DFT results

Task: estimate the DFT (PBEsol) result for the (010) surface of MnP-type PdGe (Pnma) (5.3 Å film).
Answer: electron work function 4.5 eV

Q: What does DFT (PBEsol) give for Bi on the Ti site in a sheet of TiMoTe₄ (16.7% Bi doping)?
A: The electron work function is 4.9 eV.

Q: What does DFT (PBEsol) give for the (110) surface of L10 NiCu (P4/mmm) (3.5 Å film)?
A: The electron work function is 5.0 eV.

Task: estimate the PBEsol+D3(BJ) result for a thin (100)-oriented layer of indium monobismuthide (InBi) (thickness ~10 Å, P replacing the outermost Bi atoms).
Answer: electron work function 4.4 eV

Q: What does DFT (PBEsol) give for a (110)-oriented Re₂AlB₂ surface (No. 65) (slab thickness = 11.7 Å)?
A: The electron work function is 4.9 eV.

Q: What does DFT (PBE) give for the (110) facet of niobium monophosphide (NbP) (No. 109) (slab thickness = 7.0 Å)?
A: The electron work function is 3.9 eV.

Q: What does DFT-LDA give for the (100) surface of NaFeAs (P4/nmm) (5.8 Å film) (remark: doubtful)?
A: The electron work function is 3.4 eV.
Experimentally, NaFeAs (P4/nmm) has a work function of 2.45 eV (on the (001) face, by laser photoemission, on a cleaved crystal).

Task: estimate the DFT (PBE) result for the (100) surface of WIrO4 (Cmmm) (9.9 Å film).
Answer: electron work function 5.5 eV

Task: estimate the DFT (PBEsol) result for a (111)-oriented bcc elemental iron surface (slab thickness = 7.2 Å).
Answer: electron work function 4.1 eV
As measured, the (111) surface of Fe (Im-3m) has a work function of 4.81 eV (bcc, single crystal, (111) face, photoemission).

Task: estimate the r2SCAN meta-GGA result for the (100) surface of GeSi2C2Sn (I-4m2) (5.2 Å film) (remark: doubtful: the cells may differ in a second way, such as a distortion that only some of them made, so their differences needn't come from the stated change).
Answer: electron work function 5.1 eV

Task: estimate the DFT (PBEsol) result for a (100)-oriented IrCuAl₄ surface (No. 97) (slab thickness = 6.0 Å).
Answer: electron work function 4.3 eV

Q: What does rev-vdW-DF2 give for an atomically thin sheet of LiFeI₄ (No. 12) (2 layers thick)?
A: The electron work function is 5.9 eV.